LAK run on cubic HgIn₂S₄ (space group Fd3̄m) finished: calculated minimum direct band gap = 1.37 eV; vs observed: smallest direct gap 1.75 eV (optical reflection)
r²SCANh run on orthorhombic InLaO₃ (space group Pnma), geometry optimized with r2SCAN finished: calculated minimum direct band gap = 4.27 eV
HSEsol run on kagome-staircase Ni₃O₈V₂ finished: calculated minimum direct band gap = 4.00 eV; vs observed: band gap 2.29 eV (Kagome staircase, single crystal, 300 K, optical absorption)
HSE06+D3 run on monoclinic GeK₄P₄S₁₂ (space group C2/c) finished: calculated minimum direct band gap = 3.20 eV